DFT results

HSE06 predicts that As substituting for S (next to 2 Ac, 3 Na and 1 Y) in Na2AcYS4 (P2/m) (1 in 16) has a computed max. energy gap near E_F of 1.376 eV, a computed energy of the lowest unoccupied state relative to the highest occupied state of 0.800 eV and a total spin magnetic moment of the cell of 1 μ_B.

HSE06 gives the Br_Cl defect in francium sodium thallium chloride (Fr2NaTlCl6) (Fm-3m) (16.7% Br) a computed max. energy gap near E_F of 2.781 eV and a computed energy of the lowest unoccupied state relative to the highest occupied state of 2.781 eV.

HISS gives the neutral Sb_Al defect (next to 4 Sb) in Al5PSb4 (I-4) (40-atom cell) a computed max. energy gap near E_F of 1.198 eV and a computed energy of the lowest unoccupied state relative to the highest occupied state of 0.590 eV.

HSE06 gives yttrium scandium aluminum nitride (YSc3Al4N8) (Cm) a computed max. energy gap near E_F of 2.000 eV and a computed energy of the lowest unoccupied state relative to the highest occupied state of 2.000 eV.

HSE06 gives the Br_S defect (site 1 of 2) in Pb5S3Se2 (C2/m) (1 in 9) a computed max. energy gap near E_F of 0.843 eV and a computed energy of the lowest unoccupied state relative to the highest occupied state of 0.000 eV.

CAM-B3LYP predicts that the Si_Sn defect (8-fold site) in Sr-Sn compound Sr5Sn3 (Fmmm) (1 in 12) has a computed max. energy gap near E_F of 1.914 eV and a computed energy of the lowest unoccupied state relative to the highest occupied state of 1.914 eV.

Measurements on KCdCO3F (P-6m2) find an optical gap of 5.11 eV (powder, diffuse reflectance). LDA gives KCdCO3F (P-6c2) a computed max. energy gap near E_F of 2.981 eV and a computed energy of the lowest unoccupied state relative to the highest occupied state of 2.981 eV.

vdW-DF3-opt2 predicts that the neutral Li_i defect in potassium zinc oxide (K2ZnO2) (Ibam) (30-atom cell) has a computed max. energy gap near E_F of 1.810 eV and a computed energy of the lowest unoccupied state relative to the highest occupied state of 0.000 eV.

HSE06 predicts that Bi substituting for Te (site 4 of 4) in Ge4Sb2Te7 (R-3m) (1 in 28) has a computed max. energy gap near E_F of 0.521 eV and a computed energy of the lowest unoccupied state relative to the highest occupied state of 0.000 eV.

HSE06 predicts that the S_O defect (next to 1 Al) in calcium aluminum oxide (Ca3Al2O6) (I4/mmm) (1 in 30) has a computed max. energy gap near E_F of 4.220 eV and a computed energy of the lowest unoccupied state relative to the highest occupied state of 4.220 eV.

MS1 gives 3R-CuAlO2 a computed max. energy gap near E_F of 2.080 eV and a computed energy of the lowest unoccupied state relative to the highest occupied state of 2.080 eV.

BEEF-vdW gives ZrSn3S7Se (Pm) a computed max. energy gap near E_F of 0.449 eV and a computed energy of the lowest unoccupied state relative to the highest occupied state of 0.449 eV.

PBEsol predicts that platinum iodide (PtI3) (C2/c) has a computed max. energy gap near E_F of 0.284 eV and a computed energy of the lowest unoccupied state relative to the highest occupied state of 0.284 eV.

r2SCAN predicts that the Cl_I defect in thorium lead iodide (ThPbI6) (P-31c) (1 in 24) has a computed max. energy gap near E_F of 2.761 eV and a computed energy of the lowest unoccupied state relative to the highest occupied state of 2.761 eV.

HSEsol predicts that CoC6N6H8O2 (C2/m) has a computed max. energy gap near E_F of 3.982 eV, a computed energy of the lowest unoccupied state relative to the highest occupied state of 3.982 eV and a maximum local spin moment of 2.705 μ_B.

HSE06 gives the N_O defect (next to 4 Gd) in gadolinium zirconium oxide (Gd2Zr2O7) (Fd-3m) (1 in 28) (remark: doubtful) a computed max. energy gap near E_F of 3.186 eV, a computed energy of the lowest unoccupied state relative to the highest occupied state of 0.000 eV, a total spin magnetic moment of the cell of 55 μ_B and a maximum local spin moment of 6.843 μ_B.

HSE06 predicts that a neutral O vacancy (site 3 of 3) in LaTeO4F (C2/m) (28-atom cell) has a computed max. energy gap near E_F of 4.132 eV and a computed energy of the lowest unoccupied state relative to the highest occupied state of 4.132 eV.

HSE06 gives S substituting for Te in TlSe-type InGaTe2 (I4/mcm) (25% S) a computed max. energy gap near E_F of 0.228 eV and a computed energy of the lowest unoccupied state relative to the highest occupied state of 0.228 eV.

When undoped TlBr (CsCl type, Pm-3m) is measured, the band gap is 2.68 eV (indirect). SCAN gives the neutral Va_Br defect in thallium bromide (TlBr) (Cmcm) (24-atom cell) a computed max. energy gap near E_F of 1.754 eV and a computed energy of the lowest unoccupied state relative to the highest occupied state of 0.000 eV.

PBEsol predicts that the neutral P_In defect in InAl3P3As (Pmm2) (32-atom cell) has a computed max. energy gap near E_F of 0.445 eV.

HSE12 predicts that the O_Cl defect (6-fold site) in Tl5Cl3Br2 (C2/m) (11.1% O) (remark: doubtful: this method may have relaxed the cell to another structure than the given one) has a computed max. energy gap near E_F of 1.809 eV, a computed energy of the lowest unoccupied state relative to the highest occupied state of 1.809 eV and a maximum local spin moment of 0.624 μ_B.

In the lab, undoped HfS3 (ZrSe3 type, P21/m) shows an optical gap of 1.95 eV (diffuse reflectance spectroscopy). HSE06 gives the Bi_Hf defect in hafnium sulfide (HfS3) (P21/m) (1 in 8) a computed max. energy gap near E_F of 1.288 eV, a total spin magnetic moment of the cell of 0.998 μ_B and a maximum local spin moment of 0.148 μ_B.

HSE06 predicts that Al2TeSe4 (I4/m) has a computed max. energy gap near E_F of 2.237 eV and a computed energy of the lowest unoccupied state relative to the highest occupied state of 2.237 eV.

DD-r2SCANH gives the Ru_Si defect in β-Y2Si2O7 (16.7% Ru) a computed max. energy gap near E_F of 4.978 eV and a computed energy of the lowest unoccupied state relative to the highest occupied state of 4.978 eV.